DFT results

| crystal | symmetry | case | theory | formation energy per atom [eV/atom] | experiment |
|---|---|---|---|---|---|
| Cu3Au-type Pt₃Pb | - | ISPIN = 1 | r2SCAN meta-GGA | -0.12 | - |
| CdPo | F-43m | - | r2SCAN meta-GGA | -0.37 | - |
| HfSnSe₃ | Pnma | - | r2SCAN+rVV10 | -1.12 | - |
| LaScSb | I4/mmm | ISPIN = 1 | r2SCAN meta-GGA | -1.01 | - |
| BiSbSi2Se6 | R3 | - | optB88-vdW | -0.37 | - |
| Ag₂BaGaTe₄ | I-42m | - | r2SCAN meta-GGA | -0.69 | - |
| Ag3AsO4 | I-42m | - | r2SCAN+rVV10 | -0.72 | Ag3AsO4 (P-43n): formation enthalpy -634 kJ/mol (at 298 K) |
| CsCaRu₄As₄ | P4/mmm | - | r2SCAN+rVV10 | -0.62 | - |
| SmRu₃B₂ | P6/mmm | - | r2SCAN meta-GGA | -0.48 | - |
| Rb₂NaMnO₄ | P2₁/m | - | DFT (PBE) | -1.73 | - |
| Cs₂PdS₂ | Immm | - | optB86b-vdW | -1.01 | - |
| KLuMg2Pb2 | P4/nmm | - | r2SCAN meta-GGA | -0.33 | - |
| Th₄BC₂ | I4/mmm | - | r2SCAN meta-GGA | -0.26 | - |
| Cs₃Mn₂F₆ | I4/mmm | - | r2SCAN+U | -2.71 | - |
| layered LiVO₂ | R-3m | - | r2SCAN+U+rVV10 | -2.48 | - |
| Li2BeAlH6 | P-3 | - | r2SCAN meta-GGA | -0.12 | - |
| Sr2MgWO6 | I4/m | - | DFT (PBE) | -2.75 | - |
| Fe2Co4GaSi | P4/mmm | - | r2SCAN meta-GGA | -0.35 | - |
| Cr₂O₅ | C2/m | - | HSE06 hybrid DFT | -1.56 | - |
| Nb₂GaN | P6₃/mmc | - | r2SCAN meta-GGA | -0.81 | - |
| ZrS₃ | P2₁/m | - | r2SCAN+rVV10 | -1.44 | formation enthalpy -619.8 kJ/mol (powder, assessed value from Chemical Thermodynamics of Zirconium) |
| Ba5La2Cr2O11 | I4/mmm | - | r2SCAN+U | -3.01 | - |
| Lu3O4I | Cmcm | - | r2SCAN meta-GGA | -3.47 | - |
| Mg5Ag | P-6m2 | - | r2SCAN meta-GGA | -0.03 | - |